First-principles data

In experiments on PbTe (Fm-3m), the band gap is 0.31 eV (cubic, 298 K). HSE06 predicts that B1 PbTe has a computed E_gap of 1.08 eV.
PBEsol gives HfZrTi2O8 in P-4m2 a minimum optical phonon frequency ω_min at the Γ point (imaginary modes negative) of -128.8 1/cm, a direction-averaged optical dielectric constant of 5.508, a polarization-averaged long-wavelength refractive index of 2.347 and a linear birefringence (e-ray index minus o-ray index) of -0.149.
PBE gives SiGe5N8 in Pm an average volume per atom of 12.3 Å³ per atom.
PBE predicts that intermetallic Ir5CoAl6 in Cmmm has a maximum distance from Co to its first-shell neighbors of 2.566 Å.
PBE predicts that intermetallic Nb3Sn in Pm-3m (remark: doubtful: the cell is unstable against strain in DFT) has an elastic stiffness c11 of 121.0 GPa, an elastic stiffness c12 of 179.0 GPa and an elastic stiffness c44 of 83.19 GPa.
In experiments on unstrained SnO2 (rutile, P42/mnm), the highest zone-centre phonon is 776 cm⁻¹ (B2g Raman). PW91 predicts that rutile SnO2 in P42/mnm (-0.75% uniaxial strain along [100]) (remark: without LO-TO splitting) has a highest phonon wavenumber at q = 0 (without LO–TO splitting) of 725 1/cm.
MACE-MPA-0 (machine-learned potential) gives hafnium titanium vanadium nitride (Hf2Ti2VN5) in I4/mmm (+2% equibiaxial strain in (001), other strain components zero) a strain energy per atom of 15.17 meV/atom and an avg. in-plane stress (+ = tension) of 10.98 GPa.
PBEsol gives HfTaN2 in P-6m2 (+1.5% uniaxial strain along [0001]) a DOS within ~0.2 eV of EF of 0.301 states/eV per atom, an average electron speed at the Fermi level of 5.053 10⁵ m/s, a strain energy per atom of 3.825 meV/atom and an applied uniaxial stress (σ > 0 for tension) of 7.887 GPa.
PBEsol predicts that cobalt nickel silicide (CoNiSi4) in C2/m (+3% (001) biaxial strain) (remark: doubtful: the average over energy may be far from the value at the Fermi level itself, and can even change the other way) has a DOS within ~0.4 eV of EF of 0.198 states/eV per atom.
PET-OMAD-S (machine-learned potential) gives Nb2AsP in Imm2 a minimum optical phonon frequency ω_min at the Γ point (imaginary modes negative) of 149.8 1/cm.
As measured, LiTaO3 (R3c) has a volume of 10.57 Å³/atom (293 K, diffraction). LDA gives lithium tantalum oxide (LiTaO3) in P4/mbm an average volume per atom of 11.0 Å³ per atom.
revPBE+D3(BJ) predicts that lead germanide (PbGe3) in P3m1 (at the lattice parameters of SnGe3) has a DOS within ~0.2 eV of EF of 0.145 states/eV per atom.
r2SCAN predicts that a sheet of Sb2Se2Te (-1.5% biaxial strain in its plane) has a strain energy per atom of 4.147 meV/atom and an average in-plane stress (tensile positive) of -1.472 N/m.
rev-vdW-DF2 gives tin carbide (Sn3C2) in Imm2 a formation enthalpy of 0.90 eV/atom.
r2SCAN predicts that Ti2ZrCN2 in P3m1 (-1% uniaxial strain along [1-100]) has a lattice parameter a of 3.094 Å, a c of 7.622 Å, a volumetric mass density of 5.928 g/cm3, a mean nearest-neighbor separation of 2.158 Å, a d_min(C–first shell) of 2.142 Å and a maximum distance from C to its first-shell neighbors of 2.264 Å.
PBE gives YSi2NbO8 in I-4 (-2.4% (001) biaxial strain) a strain energy per atom of 16.67 meV/atom and an avg. in-plane stress (+ = tension) of -10.93 GPa.
MACE-MPA-0 (machine-learned potential) gives L12 AlCo3 a compression modulus of 163 GPa.
In experiments on unstrained Se (P3121), a = 4.36, c = 4.95 Å (298 K, crystalline). In experiments on unstrained Se (hexagonal chains, P3121), the density is 4.81 g/cm³ (298 K). PBE+D3(BJ) gives trigonal Se in P3_221 (uniaxially strained by +0.8% along [11-20]) a lattice parameter a of 4.042 Å, a c of 5.136 Å, a volumetric mass density of 5.388 g/cm3, a mean nearest-neighbor separation of 2.446 Å, a d_min(Se–first shell) of 2.446 Å and a maximum distance from Se to its first-shell neighbors of 2.448 Å.
As measured, unstrained HgBr2 (Cmc21) has a volume of 32.73 Å³/atom (diffraction). LDA gives HgBr2 in P42/nmc (-3% biaxial strain in the (001) plane) an average volume per atom of 30.1 Å³ per atom.
PBE gives scandium indium aluminum nitride (Sc2InAlN4) in Pmmm (-0.75% (001) biaxial strain) a lattice parameter a of 3.106 Å, a unit-cell edge length b of 4.478 Å, a c of 6.358 Å, a volumetric mass density of 5.403 g/cm3, a mean nearest-neighbor separation of 2.162 Å and a d_min(N–first shell) of 2.088 Å.
r2SCAN predicts that a two-dimensional crystal of cadmium bismuth selenide (CdBi2Se4) has a valence band maximum below the vacuum level of 6.04 eV.
PBEsol gives PbSi2Ge3 in Cm (+2.25% biaxial strain in the (100) plane) a maximum distance from Pb to its first-shell neighbors of 2.721 Å and a strain along the (100) plane normal of -2.068 %.
PBEsol gives Cd2ZnS2Se in I-4m2 (+0.5% (001) biaxial strain) a lattice parameter a of 4.071 Å, a c of 17.32 Å, a volumetric mass density of 5.013 g/cm3, a mean nearest-neighbor separation of 2.459 Å, a d_min(Zn–first shell) of 2.365 Å and a maximum distance from Zn to its first-shell neighbors of 2.365 Å.
PBEsol predicts that intermetallic Fe2Ni in Fd-3m has a DOS within ~0.2 eV of EF of 0.867 states/eV per atom, an electron spin polarization in an energy window around EF of -32.03 % and a largest local spin magnetic moment μ_spin of 1.944 μB.